[PBEsol] AuCoHf2 in #11: density of electronic states g(E) within roughly 0.2 eV on either side of the Fermi level = 0.574 states/eV per atom
[optPBE-vdW] Al2BAs3 in Imm2, (010) surface, 22.8 Å film: valence band maximum below the vacuum level = 4.81 eV
[PBE0] Lu2O2S (lutetium oxysulfide) in #164, point defect N_O, 1/12 substitution: calculated largest E_g near the Fermi energy = 2.478 eV, calculated highest occupied to lowest unoccupied eigenvalue gap = 2.143 eV, total magnetic moment per cell = 1 Bohr magnetons, maximum atom-resolved spin moment = 0.517 Bohr magnetons; vs lab value: undoped Lu2O2S (P-3m1): band gap = 4.48 eV (powder, diffuse reflectance)
[optPBE-vdW] Co2PtCu2 in Immm: density of electronic states g(E) within roughly 0.2 eV on either side of the Fermi level = 0.877 states/eV per atom, near-E_F spin polarization = -56.88 %, maximum atom-resolved spin moment = 1.634 Bohr magnetons
[LDA] Y3Ag2In in P4/mmm, (101) surface, 3.4 Å film (remark: doubtful: it includes the strain energy of another functional's geometry): E_surf = 1.42 J m-2
[HSE06@PBE] InGaSSe in Cm, sheet, 2 layers: calculated E_g^dir = 2.706 eV
[MACE-MPA-0 (machine-learned potential)] PtNi4Cu4 in I4/mmm: ΔH_f = -0.01 eV/atom
[PBEsol] PbPoMnO6 in #149, neutral point defect V_O, periodic cell with 27 atoms: calculated highest occupied to lowest unoccupied eigenvalue gap = 0.131 eV
[BEEF-vdW] Ni8Co4Y in #12: density of electronic states g(E) within roughly 0.4 eV on either side of the Fermi level = 1.378 states/eV per atom, near-E_F spin polarization = -67.95 %, maximum atom-resolved spin moment = 1.589 Bohr magnetons
[r2SCAN] Y5InTe4 in I4/m, (100) surface, 9.6 Å film: calculated energy band gap = 0.00 eV
[r2SCAN] InGa2P2Sb in Cm, (010) surface, 4.1 Å film: electron affinity = 3.55 eV
[PBEsol] Y2Sb in #139: cell volume per atom = 26.8 A^3/atom